Computed values

HfSnSe4 (space group #65) | GGA-PBE | V/N 27.9 Å3/atom
GaAl2N3 (space group #156) | GGA-PBEsol | V/N 10.8 Å3/atom
In2NSb (space group #160), uniaxial strain ∥ [11-20]: +0.75% | PET-OMat-S (machine-learned potential) | V/N 24.7 Å3/atom
CdO (cadmium(II) oxide) (space group #216) | WC | V/N 16.1 Å3/atom [lab value: CdO (Fm-3m): volume 12.95 Å³/atom (diffraction)]
Zn8Se7Te (space group #160), uniaxial strain ∥ [0001]: +1.5% | GGA-PBEsol | V/N 23.3 Å3/atom
R8 germanium, (0001) plane strained biaxially by +1% | Tersoff (force field) | V/N 21.9 Å3/atom [lab value: unstrained Ge (Fd-3m): volume 22.63 Å³/atom (diffraction)]
Zn3SSe2 (space group #156) | GGA-PBE | V/N 22.4 Å3/atom
La4N2O3 (space group #58) | GGA-PBE | V/N 17.8 Å3/atom
YTaO4 (yttrium orthotantalate) (space group #4), (010) plane strained biaxially by +1% | GGA-PBE | V/N 12.3 Å3/atom [lab value: unstrained YTaO4 (P2/c): volume 12.22 Å³/atom (diffraction)]
GaAlN2 (space group #156) | GGA-PBEsol | V/N 10.9 Å3/atom
TaTi3Ge4Si4 (space group #5) | GGA-PBEsol | V/N 14.7 Å3/atom
epsilon-indium(II) selenide | DFT-LDA | V/N 27.7 Å3/atom
GeSc2Se2Te2 (space group I-4m2) | PET-OMat-S (machine-learned potential) | V/N 26.9 Å3/atom
CoCuGa6 (space group #187) | PET-OMat-S (machine-learned potential) | V/N 16.0 Å3/atom
In2Ga2SSe3 (space group P3m1), +0.5% uniaxial strain along [1-100] | PET-MAD-S 1.6+D3(BJ) (machine-learned potential) | V/N 26.0 Å3/atom
AgCuIn4 (space group #97) | r²SCAN+D3(BJ) | V/N 20.5 Å3/atom
SrRu2PbO6 (space group #123), under 2 GPa pressure | DFT-LDA | V/N 11.4 Å3/atom
Zn3MnO4 (space group #221) | rigid-ion Morse (force field) | V/N 9.5 Å3/atom
Sr2ZrTiO6 (space group #225) | r²SCAN | V/N 13.1 Å3/atom
tetragonal barium dioxide | AM05 | V/N 16.2 Å3/atom [lab value: volume 16.33 Å³/atom (diffraction)]
Li2Be2CTe (space group #99) | PW91 | V/N 13.2 Å3/atom
gamma-Nb4N3 (space group I4/mmm) | SevenNet-0 (machine-learned potential) | V/N 12.2 Å3/atom
Bi2O2Se (bismuth oxyselenide) (space group #139) | GGA-PBEsol | V/N 18.2 Å3/atom [lab value: volume 18.49 Å³/atom (diffraction)]
InGa4AlP6 (space group #146) | GFN1-xTB (tight binding) | V/N 22.7 Å3/atom